Within r2SCAN meta-GGA, Ti2Sn (I4/mmm) is found to have a density of states within about 0.2 eV of the Fermi level of 1.077 states/eV per atom and a mean Fermi velocity of 1.862 10⁵ m/s.
AsTeS2 (P1) was studied in HSE06 hybrid DFT, where its calculated widest gap near the Fermi level equals 1.389 eV and its calculated gap between filled and empty levels equals 1.389 eV.
A (110)-oriented surface of ScTiNi2 (P4/mmm) (film 6.4 angstroms in thickness) was studied in DFT-LDA, where its work function equals 3.73 eV.
Within DFT (PBEsol), niobium substituting for titanium (Nb(Ti)) in Hf3Ti2C5 (C2/m) (site fraction 1/6) is found to have a density of states within about 0.4 eV of the Fermi level of 0.172 states/eV per atom.
Within r2SCAN meta-GGA, the (100) surface of Pd7AlGe2 (I4/mmm) (6.0 Å film) is found to have a mean distance to the nearest neighbour of 2.527 Å, a distance between the film's outermost nuclei of 4.153 Å and a shortest distance between two atoms of 2.443 Å.
Within r2SCAN meta-GGA, a (101)-oriented surface of Nb5W4Mo (P4/mmm) (film 12.6 angstroms in thickness) is found to have a density of states within about 0.2 eV of the Fermi level of 0.735 states/eV per atom.
Ir2Ni10CuAu3 (Pmmm) was studied in DFT (PBEsol), where its mean distance from Au to its 12 nearest neighbours equals 2.599 Å.
YScCu (I4mm) was studied in PET-OMat-S (machine-learned potential), where its volume equals 22.4 Å³ per atom.
Measurements on WSSe (alloy, P63/mmc) find an optical gap of 1.77 eV (1 layer, micro-photoluminescence peak). Within HSE06+D3(BJ), a two-dimensional crystal of WSSe (Pm) (2 layers thick) is found to have a calculated smallest direct gap of 2.052 eV and a hole mass (harmonic mean over directions) of 1.008 m_e.
Neutral carbon at an interstitial site (C(i)) in MgY3Sc3Se8 (R-3m) (30-atom supercell, referenced to the pure elements) was studied in r2SCAN meta-GGA, where its defect formation energy equals 2.74 eV.
Pb6Sn2TeS3Se4 (Cm) was studied in DFT (PBEsol), where its volume equals 27.5 Å³ per atom.
Within r2SCAN+rVV10, a (0001)-oriented surface of MgMn2F6 (R-3) (film 20.3 angstroms in thickness) is found to have a net moment of 1.11 μB per atom.
A neutral Cd vacancy (site 2 of 5) in Cd5ZnS3Se3 (Cm) (24-atom cell) was studied in r2SCAN meta-GGA, where its mean outward shift of the defect site's first shell of neighbours equals -0.155 Å and its largest shift of a host atom equals 0.238 Å.
Within HSE06 hybrid DFT, a neutral germanium vacancy (V(Ge)) in a sheet of PdGeSe4 (36-atom supercell, referenced to the pure elements) (remark: doubtful: it includes the strain energy of another functional's geometry) is found to have a defect formation energy of 3.52 eV.
Within optPBE-vdW, a (110)-oriented surface of TiNi2Ga (P4/mmm) (film 6.4 angstroms in thickness) is found to have a calculated band gap of 0.00 eV.
A (001)-oriented surface of AgCuSb (P4/nmm) (film 12.6 angstroms in thickness) was studied in r2SCAN meta-GGA (remark: doubtful), where its density of states within about 0.2 eV of the Fermi level equals 0.447 states/eV per atom.
Phosphorus substituting for selenium (P(Se)) (site 2 of 3) in Cd5HgSSe5 (R3) (site fraction 1/20) was studied in SCAN+rVV10, where its calculated widest gap near the Fermi level equals 0.671 eV and its calculated gap between filled and empty levels equals 0.000 eV.
Bi2Ti2O7 (bismuth pyrotitanate) (C2/m) was studied in DFT (PBEsol), where its mean electron mass equals 0.74 electron masses.
Y6RhZn5 (Cmmm) was studied in r2SCAN meta-GGA, where its energy of formation equals -0.50 eV per atom.
Within BEEF-vdW, BaAlInPo4 (I222) is found to have an energy of formation of -0.63 eV per atom.
Within r2SCAN meta-GGA, niobium substituting for magnesium (Nb(Mg)) in wurtzite-derived Mg2PN3 (site fraction 1/12) (remark: doubtful: two programs disagree under PBEsol) is found to have a largest spin moment on one atom of 1.426 μB.
Within HISS, CaZn3Ga (I4mm) is found to have a calculated band gap of 0.00 eV.
Within OFR2, a neutral O interstitial in WMo14Al (P4/mmm) (32-atom cell) is found to have a density of states within about 0.4 eV of the Fermi level of 0.574 states/eV per atom.
Within r2SCAN+D3(BJ), a neutral Se vacancy (site 8 of 8) in Zr2SnPtSe8 (P3m1) (36-atom cell, from the pure elements) is found to have a defect formation energy of 2.29 eV.